Simulation summary

| Crystal | Space group | experimental value | Theory | Mean atomic volume [Å³ per atom] |
|---|---|---|---|---|
| BaAgScF6 | P-31c | - | r²SCAN | 18.0 |
| Al2S2IBr | Cm | - | r2SCAN+rVV10 | 28.2 |
| LaYSn6 | P4/mmm | - | r²SCAN | 26.8 |
| BaAg2VSeS3 | P1 | - | r²SCAN | 24.4 |
| Rb2NaTl3Cl6 | C2/m | - | r2SCAN+rVV10 | 31.1 |
| ScVO2(SeO3)2 | P2_1/c | volume 14.49 Å³/atom (298 K, diffraction) | r²SCAN | 14.7 |
| Ti6Bi2As | P-62m | - | r²SCAN | 18.7 |
| HgFeF6 | P-1 | - | r2SCAN+U | 14.0 |
| RbSnAs | P6_3mc | - | r2SCAN+rVV10 | 33.0 |
| Ti5Ga2Sb | I4/mcm | - | r²SCAN | 17.2 |
| Sr2CaAl9 | R-3m | - | r²SCAN | 21.5 |
| TiWMn2 | P4/mmm | - | r²SCAN | 13.0 |
| La3PtBi | Cmcm | - | r2SCAN+rVV10 | 31.5 |
| Mn7W(PO4)12 | P1 | - | r2SCAN+U | 11.5 |
| Tl2LaPuS4 | P2/m | - | r2SCAN+rVV10 | 27.9 |
| Pd2AgBi2 | Immm | - | r²SCAN | 21.0 |
| Ni2MnGe | P4/mmm | - | r²SCAN | 12.1 |
| Mn4Al11 | P-1 | volume 14.45 Å³/atom (diffraction) | r²SCAN | 14.2 |
| RaTlBi | P3m1 | - | r2SCAN+rVV10 | 39.8 |
| K4CuNi3F12 | I4/mmm | - | r2SCAN+U | 12.9 |
| La3Y2Co2 | C2/m | - | r²SCAN | 28.1 |
| C12H12Br2CdN4O6 | Fdd2 | - | r2SCAN+rVV10 | 11.6 |
| Na2CrTi2Te6 | P-1 | - | r2SCAN+rVV10 | 27.8 |
| NaCmF4 | P3 | - | r²SCAN | 13.1 |